Calculated properties

TaSn2PtS8 (tantalum tin platinum sulfide) (P2/m, No. 10), +1% biaxial strain in the (001) plane, other dimensions held / r²SCAN+rVV10 (remark: doubtful: the average over energy may be far from the value at the Fermi level itself, and can even change the other way) / density of states within about 0.4 eV of the Fermi level: 0.229 states/eV per atom
americium disulfide (P21/m, No. 11) / PBEsol+SOC (remark: not the ground state) / density of states within about 0.4 eV of the Fermi level: 1.258 states/eV per atom / largest spin moment on one atom: 5.577 μB / largest orbital moment on one atom, in size: 1.352 μB
Sc3Y3AsS5 (Cm, No. 8) / GGA-PBEsol / density of states within about 0.4 eV of the Fermi level: 0.441 states/eV per atom
Hf6Co4Cu5Au (Amm2), at 4 GPa / r2SCAN meta-GGA / density of states within about 0.4 eV of the Fermi level: 0.673 states/eV per atom
manganese monogermanide (P6/mmm, No. 191), spins ferromagnetic / LDA+SOC / density of states within about 0.4 eV of the Fermi level: 0.882 states/eV per atom / largest spin moment on one atom: 1.778 μB / largest orbital moment on one atom, in size: 0.026 μB [measured: MnGe (B20 cubic, P213): ordered moment = 1.83 μB (for Mn, 10 K, neutron powder diffraction)]
Ta-Pb compound Ta3Pb (I-42m, No. 121), -3% biaxial strain in the (110) plane / r²SCAN+rVV10 / density of states within about 0.4 eV of the Fermi level: 0.654 states/eV per atom
Hf7AlC2N2 (Pmm2), at 4 GPa / BEEF-vdW / density of states within about 0.4 eV of the Fermi level: 0.487 states/eV per atom
Ti2NbMoSe8 (Cm), +0.5% biaxial strain in the (100) plane / HSE06 hybrid DFT / density of states within about 0.4 eV of the Fermi level: 0.185 states/eV per atom / spin polarisation near the Fermi level: 12.25 % / largest spin moment on one atom: 0.512 μB